crystal, symmetry, system, functional, remark, result, measured
cesium hexachlorostannate(IV), Fm-3m, at 1 GPa, PBEsol, without LO-TO splitting, highest zone-center phonon 299 cm-1, "Cs2SnCl6 (vacancy-ordered double perovskite, Fm-3m) at ambient pressure: highest zone-centre phonon = 308 cm⁻¹ (powder, Raman spectroscopy)"
ordered Sn0.5Ge0.5, R-3m, +1% biaxial strain in the (0001) plane, PBE, -, density of states within about 0.2 eV of the Fermi level 0.178 states/eV per atom; mean Fermi velocity 5.003 10⁵ m/s, -
Mn2PCl, P4mm, -, vdW-DF-cx, -, largest spin moment on one atom 3.575 μB, -
ordered GaP0.4As0.6, I-4m2, "+1% uniaxial strain along [100], other dimensions held", revTPSS, -, theoretical band gap 0.73 eV, "unstrained GaP0.4As0.6 (alloy, F-43m): band gap = 1.91 eV (300 K)"
MgZnCl4, P-4m2, +2% uniaxial strain along [110], r2SCAN+D3(BJ), -, volume 24.6 Å³/atom, -
CdCoF4, Cmmm, +4.5% shear strain between [001] and [100], PBE, -, magnetic moment 0.50 μB/atom, -
gallium monophosphide, -, -, PBE, -, theoretical smallest direct gap 1.586 eV, "smallest direct gap = 2.78 eV (zincblende, 300 K)"
PbSnO2, P4mm, +1.2% biaxial strain in the (001) plane, rev-vdW-DF2, -, volume 19.2 Å³/atom, -
NbPI, P-6m2, +1.5% biaxial strain in the (0001) plane, PBE+D3(BJ), -, volume 21.9 Å³/atom, -
ordered Sn0.5Ge0.25Si0.25, P3m1, -, LDA, doubtful, shear modulus (Hill average) 38.13 GPa; Young's modulus (Hill average) 94.69 GPa; elastic constant C11 116.9 GPa; elastic constant C12 41.49 GPa; elastic constant C13 24.02 GPa; elastic constant C33 136.9 GPa, -
Sn2GeGa, Cm, -, MS2, doubtful: it includes the strain energy of another functional's geometry, formation energy 0.04 eV/atom, -
MgTiO3, Pm-3m, -, PBEsol, without LO-TO splitting, highest zone-center phonon 643 cm-1, "MgTiO3 (R-3): highest zone-centre phonon = 714 cm⁻¹ (powder, 293 K, Raman spectroscopy)"
NaY2FeO6, R-3, -, PBEsol, -, volume 11.7 Å³/atom, -
GeSi5N8, Pm, +0.75% biaxial strain in the (001) plane, MACE-MPA-0+D3(BJ) (machine-learned potential), -, volume 10.8 Å³/atom, -
α-Ti, P63/mmc, -, GFN1-xTB (tight binding), -, energy relative to the bcc structure -132.4 meV/atom, -
TiNbRu2, P4/mmm, -, PBE, -, formation energy -0.47 eV/atom, -
spinel zinc indate, Fd-3m, +2.4% uniaxial strain along [001], revPBE, -, theoretical smallest direct gap 1.209 eV, -
CsW2C6, Fd-3m, on the lattice of CsW2O6, PBEsol, -, density of states within about 0.4 eV of the Fermi level 0.442 states/eV per atom, -
B2 NiMn, -, -, PBEsol, -, magnetic moment 2.15 μB/atom, -
Ba2TiTaO6, P4/mmm, -, SevenNet-l3i5 (machine-learned potential), without LO-TO splitting, highest zone-center phonon 552 cm-1, -
Ti4Si3Ge, Fmmm, -1.2% uniaxial strain along [001], PBEsol, -, volume 14.4 Å³/atom, -
TaCoCuAl, Pmm2, -, SCAN, -, density of states within about 0.2 eV of the Fermi level 0.577 states/eV per atom; mean Fermi velocity 3.666 10⁵ m/s, -
Au3SnSb, P2/m, -, PBEsol, -, density of states within about 0.2 eV of the Fermi level 0.335 states/eV per atom, -
carborundum, P63/mmc, -, MS2, doubtful: it includes the strain energy of another functional's geometry, energy relative to the P3m1 structure 632.6 meV/atom, -
TaMoGeSi3, P4mm, -, PET-OMat-S (machine-learned potential), -, bulk modulus 178 GPa, -
Na2Ba2H3F3, P-4m2, at 3 GPa, PBEsol+D3(BJ), -, theoretical band gap 3.44 eV, -
VPtNi, C2/c, -, PBEsol, -, formation energy -0.45 eV/atom, -
nickel, -, -, PBE+SOC, -, theoretical band gap 0.00 eV, "band gap = 0 eV (a metal, no gap)"
TaNO, C2/m, +0.75% uniaxial strain along [010], PBEsol, -, lattice constant a 13.01 Å; lattice constant b 3.895 Å; lattice constant c 6.690 Å; density 8.671 g/cm³; mean distance to the nearest neighbour 1.950 Å; shortest distance from N to its first shell of neighbours 1.917 Å, "TaNO (C2/m): a = 12.931, b = 3.874, c = 6.698 Å (powder X-ray diffraction, on the paper's own axes)"
RbV3O8, P21/m, -, r²SCAN, -, magnetic moment 0.00 μB/atom, -
germanium(II) selenide, P63mc, -, HSEsol, -, theoretical smallest direct gap 1.659 eV, "GeSe (orthorhombic layered, Pnma): smallest direct gap = 1.21 eV (300 K, photoreflectance)"
SnSeO4, Pnma, on the lattice of SnSO4, HSE06@PBE, -, theoretical band gap 3.96 eV, -